Q: What does r2SCAN give for CaMnOSe in Pca21?
A: The hole eff. mass (c direction) is 2.7 m₀, the a-axis hole mass m_h,a is 3.7 m₀ and the hole effective mass along [010] is 37 m₀.

Task: estimate the HSE06 result for Sr6MnN5 in P63/mcm.
Answer: theoretical E_g^dir 1.88 eV

Q: What does r2SCAN give for ZrAu5Zn4 in P4/mmm?
A: The magnetic moment is 0.00 μ_B/atom.

Q: What does r2SCAN with spin–orbit coupling give for C19H14NP in P-1?
A: The valence-band spin splitting Δ_v is 0.00 meV, the valence-band linear Rashba/Dresselhaus spin-splitting coefficient is 0.00 eV Å, the CB spin splitting is 0.00 meV and the conduction-band spin-splitting constant α is 0.00 eV Å.

Task: estimate the r2SCAN+rVV10 result for C5H9GdN2O8 in C2221.
Answer: V/N 10.5 A^3/atom
Experimentally, it has a volume of 10.56 Å³/atom (296 K, diffraction).

Q: What does r2SCAN+rVV10 give for La8As4PS3 in R-3m?
A: The intensity reflection coefficient at 450 nm is 29 %, the intensity reflection coefficient at 550 nm is 28 %, the intensity reflection coefficient at 633 nm is 25 % and the intensity reflection coefficient at 650 nm is 24 %.

Q: What does r2SCAN give for CrNi12Ge3 in P4/mmm?
A: The Cr 3d orbital occupancy per atom is 5.1, the occupied Cr 3d band center relative to the Fermi level is -2.55 eV, the Ni 3d orbital occupancy per atom is 8.9, the occupied Ni 3d band center relative to the Fermi level is -2.05 eV, the Ge 4s orbital occupancy per atom is 1.5 and the occupied Ge 4s band center relative to the Fermi level is -9.89 eV.

Q: What does HSE06 give for RhO(SO4) in C2/c?
A: The theoretical energy band gap is 0.00 eV.

Task: estimate the r2SCAN+rVV10 result for C12H9ClMnN8 in P-1.
Answer: abs(C_Q) for Cl 69.7 MHz and highest-frequency Cl NQR line 34.9 MHz

Q: What does r2SCAN give for Y5Re2O12 in C2/m?
A: The magnitude of the Re spin magnetic moment with spin-orbit coupling is 0.22 Bohr magnetons and the net spin moment with SOC is 0.96 μB per formula unit.

Task: estimate the r2SCAN result for Ni2TiIn in P4/mmm.
Answer: average net Bader charge per Ni atom -0.80 e, average net Bader charge per Ti atom 1.42 e and average net Bader charge per In atom 0.17 e

Q: What does r2SCAN+U+rVV10 shifted to the HSE06 gap give for Li2MnSnBr6 in R3?
A: The zero-frequency electronic refractive index is 2.08, the ion-clamped dielectric constant is 4.34, the refractive index at a wavelength of 589 nm is 2.18, the zero-frequency electronic birefringence Δn(0) is 0.011, the birefringence Δn at 589 nm is 0.009 and the Abbe number is 15.

Task: estimate the r2SCAN with spin–orbit coupling result for Ba3Sb2 in P-3m1.
Answer: valence-band spin splitting Δ_v 0.00 meV, valence-band linear Rashba/Dresselhaus spin-splitting coefficient 0.00 eV Å, CB spin splitting 0.00 meV and conduction-band spin-splitting constant α 0.00 eV Å

Q: What does r2SCAN give for Lu2WO6 in C2/c?
A: The formation energy is -3.26 eV/atom.

Task: estimate the r2SCAN+U result for Mg2CoO4 in Fd-3m.
Answer: abs(C_Q) for Co 2.08 MHz, highest-frequency Co NQR line 0.409 MHz, zz component of the O electric-field-gradient tensor in its principal axis system 5.46 ×10²¹ V/m², EFG asymmetry parameter η at the O site 0.00, abs(C_Q) for O 3.38 MHz and highest-frequency O NQR line 1.01 MHz

Task: estimate the r2SCAN result for Ba2Pd3AgIn4 in P-4m2.
Answer: intraband plasma frequency 3.98 eV, √⟨v_F²⟩ 5.32 ×10⁵ m/s, ρλ 18.0 ×10⁻¹⁶ Ω m², ω_p,min 3.33 eV, Drude plasma energy (maximum over directions) 4.27 eV and resistivity–mean free path product along the best axis 15.2 ×10⁻¹⁶ Ω m²